Simulation summary

wurtzite BeO [No. 186] / GW (G₀W₀@PBEsol) / computed band gap: 10.47 eV; vs experimental value: band gap 10.6 eV
cubic AgCuSn [No. 216] / GGA-PBE / computed band gap: 0.00 eV
hexagonal CsTiBr₃ [No. 194] / DFT-LDA / computed band gap: 0.00 eV
hexagonal diamond Si / HSE06@PBE / computed band gap: 0.98 eV; vs experimental value: band gap 1.2 eV (4-layer polytype, optical transmission)
rhombohedral VB₂ [No. 166], at the lattice parameters of MoB₂ / r2SCAN meta-GGA / computed band gap: 0.00 eV; vs experimental value: unstrained VB2 (phase not stated): band gap 0 eV (metallic, no gap)
rhombohedral MgCuO₂ [No. 160] / revTPSS / computed band gap: 0.00 eV
trigonal ordered Sc₀.₅Ga₀.₅N [No. 156], at the lattice parameters of ScInN₂ / HSE06 hybrid DFT / computed band gap: 2.50 eV
ZrTi2HfN4 [P4mm], on the lattice of ZrTi2NbN4 / GGA-PBEsol / computed band gap: 0.00 eV
LaZn [Pm-3m], at 6 GPa / DFT-LDA / computed band gap: 0.00 eV; vs experimental value: LaZn (B2, Pm-3m) at ambient pressure: band gap 0 eV (a metal, no gap)
AlSb / vdW-DF-C09 / computed band gap: 1.27 eV; vs experimental value: band gap 1.58 eV (zincblende, 300 K)
tetragonal PtS [No. 131], at a pressure of 8 GPa / GW (G₀W₀@PBE) / computed band gap: 0.92 eV; vs experimental value: PtS (P42/mmc) at ambient pressure: optical gap 0.8 eV (298 K)
rhombohedral HfSiC₂ [No. 160], (0001) biaxial strain, ε = +1% / GGA-PBE / computed band gap: 1.28 eV
tetragonal ordered AlP₀.₅As₀.₅ [No. 115] / HSE06@PBE / computed band gap: 2.13 eV
rock-salt LiI / GGA-PBEsol / computed band gap: 4.31 eV; vs experimental value: band gap 6.1 eV (rock salt, mostly low-temperature values)
LiC [Immm] / DFT-LDA / computed band gap: 3.07 eV
tetragonal Ba₂HfO₄ [No. 139] / DFT-LDA / computed band gap: 3.29 eV
beta-SiC, +2.4% strain along [110], no Poisson relaxation / MS2 / computed band gap: 1.52 eV; vs experimental value: unstrained SiC (3C, F-43m): band gap 2.36 eV (300 K)
trigonal CaZn₂As₂ [No. 164] / revTPSS / computed band gap: 0.61 eV
VFe2Cd [Fm-3m] / r2SCAN meta-GGA (remark: doubtful) / computed band gap: 0.00 eV
rhombohedral RbLaSe₂ [No. 166] / HSEsol / computed band gap: 2.94 eV
zinc-blende ZnS [F-43m] / rSCAN / computed band gap: 2.72 eV; vs experimental value: band gap 3.6 eV (sphalerite, at Γ)
rhombohedral ordered Mg₀.₅Zn₀.₅O [No. 160], (0001) biaxial strain, ε = +1.5% / HSE06@PBE / computed band gap: 3.42 eV; vs experimental value: Mg0.5Zn0.5O (alloy): band gap 4.5 eV (film, metastable solid solution)
NaPF6 [Fm-3m] / rSCAN / computed band gap: 8.36 eV
2H-SnS2 [P-3m1], -2% biaxial strain in the (0001) plane / GW (G₀W₀@PBEsol) / computed band gap: 2.07 eV; vs experimental value: unstrained SnS2 (P-3m1): band gap 2.17 eV
MgHgS2 [P-4m2], -1% uniaxial strain along [001] / revPBE / computed band gap: 1.30 eV
c-BP / WC / computed band gap: 1.15 eV; vs experimental value: band gap 2.0 eV (adamantine, 300 K)
CsCl-type YIn / DFT-LDA / computed band gap: 0.00 eV
rock-salt ZnO [No. 225], at a pressure of 3 GPa / DFT-LDA / computed band gap: 0.88 eV; vs experimental value: ZnO (hexagonal) at ambient pressure: band gap 3.2 eV (300 K, direct)
TlYTe2 [R-3m] / PBE0 / computed band gap: 1.44 eV
CsCl-type RhIn [No. 221] / LAK / computed band gap: 0.00 eV
hexagonal SrAuSb [No. 194] / HSEsol / computed band gap: 0.00 eV
KTaO3 [Pm-3m], -4.5% uniaxial strain along [001], other dimensions held / GW (G₀W₀@PBE) / computed band gap: 3.31 eV; vs experimental value: unstrained KTaO3 (Pm-3m): band gap 3.55 eV (295 K, spectroscopic ellipsometry)